DFT results

At the Boltzmann equation in PET-MAD, on a structure that the potential relaxed and DFT didn't level, BaSi2 in Pbcm (temperature: 300) shows a share of the lattice thermal conductivity that is tunnelling between modes at 300 K by the Boltzmann equation in a learned potential of 8.32 %, a share of the heat-carrying phonons' scattering that is by four-phonon collisions at 300 K by the Boltzmann equation in a learned potential of 7.2 %, a free path beyond which half of the heat is carried at 300 K by the Boltzmann equation in a learned potential of 38.2 nm, a lattice thermal conductivity along a at 300 K by the Boltzmann equation in a learned potential of 0.82 W/(m K), a lattice thermal conductivity along b at 300 K by the Boltzmann equation in a learned potential of 1.31 W/(m K) and a lattice thermal conductivity along c at 300 K by the Boltzmann equation in a learned potential of 1.08 W/(m K). When BaSi2 (Pnma) is measured, the thermal conductivity is 1.55 W/(m K) (293 K, approximate) and the thermal conductivity is 1.38 W/(m K) (polycrystal, 295 K). At the Boltzmann equation in PET-MAD, on a structure that the potential relaxed and DFT didn't level, zinc germanium phosphide (ZnGeP$_2$) in P$\bar{4}$m2 (temperature: 300) shows a share of the lattice thermal conductivity that is tunnelling between modes at 300 K by the Boltzmann equation in a learned potential of 0.13 %, a share of the heat-carrying phonons' scattering that is by four-phonon collisions at 300 K by the Boltzmann equation in a learned potential of 12.3 %, a free path beyond which half of the heat is carried at 300 K by the Boltzmann equation in a learned potential of 472.4 nm, a lattice thermal conductivity along a at 300 K by the Boltzmann equation in a learned potential of 51.61 W/(m K), a lattice thermal conductivity along b at 300 K by the Boltzmann equation in a learned potential of 51.61 W/(m K) and a lattice thermal conductivity along c at 300 K by the Boltzmann equation in a learned potential of 46.43 W/(m K). In the lab, ZnGeP2 (I-42d) shows a thermal conductivity of 35 W/(m K) (single crystal, in the basal plane) and a thermal conductivity of 36 W/(m K) (along c, 300 K).